Calculated properties

When a sheet of PbI2 (-1% biaxial strain in its plane) is calculated with PBE, the strain energy per atom is 0.778 meV per atom and the average in-plane stress σ_2D (+ tensile, − compressive) is -0.187 N/m.
When Ba2 O6 Ru1 Ti1 (No. 123) is calculated with PBEsol (remark: doubtful), the net magnetic moment μ is 0.05 μB/atom.
We ran r²SCAN on Co1 Ni1 Ru1 Si6 (No. 107) (at 4.5 GPa) and found that its length of lattice vector a is 3.741 Å, its cell parameter along the c axis is 16.79 Å, its ρ is 5.472 g/cc and its mean nearest-neighbour (NN) spacing is 2.302 Å.
When Hg1 Na2 O2 (No. 139) (+0.8% biaxial strain in the (001) plane) is calculated with LDA, the V/N is 14.3 Å^3/atom. In the lab, unstrained Hg1 Na2 O2 (I4/mmm) shows a volume of 15.58 Å³/atom (diffraction).
When ordered Hf0.5Ti0.5N (No. 129) is calculated with PBE, the lowest zone-center optical phonon frequency (negative if imaginary) is 113.0 1/cm.
When ordered Ga0.5Al0.5N (No. 26) is calculated with PBE, the length of lattice vector a is 3.173 Å, the length of lattice vector b is 5.487 Å, the cell parameter along the c axis is 5.142 Å, the ρ is 4.626 g/cc and the mean nearest-neighbour (NN) spacing is 1.918 Å.
We ran r²SCAN on ordered AlAs0.5Sb0.5 (No. 160) (-1.6% biaxial strain in the (0001) plane) and found that its average electron effective mass is 0.13 m₀.
When I2 Lu1 Nb1 P2 (No. 6) (+1.5% biaxial strain in the (100) plane) is calculated with TASK, the computed energy gap is 1.45 eV.